First-principles data

| compound | space group | case | functional | remark | magnetization M [Bohr magnetons per atom] | measured |
|---|---|---|---|---|---|---|
| SbNiO3 | R3 | - | HSEsol | - | 0.00 | - |
| L12 Fe3Ga | Pm-3m | biaxially strained by +0.75% in the (001) plane | PBE | - | 1.73 | - |
| NbReS4 (niobium rhenium sulfide) | P-6m2 | - | PBE+D3(BJ) | - | 0.04 | - |
| Cr3Hf2ZrN6 | Amm2 | +3% shear strain between [010] and [100] | PBEsol | - | 0.64 | - |
| Sr2HfRuO6 (strontium hafnium ruthenium oxide) | P4/mcc | (001) biaxial strain, ε_∥ = +2.4%, ε_⊥ = 0 | PBE | doubtful | 0.20 | - |
| HfWV2Si4 (hafnium tungsten vanadium silicide) | Pm | - | LAK | - | 0.26 | - |
| L12 Ni3Fe | Pm-3m | - | LDA | - | 1.14 | saturation moment per atom = 1.183 μB (magnetic induction) |
| TiCr2NbO8 (titanium chromium niobium oxide) | Cmmm | - | LDA | - | 0.42 | - |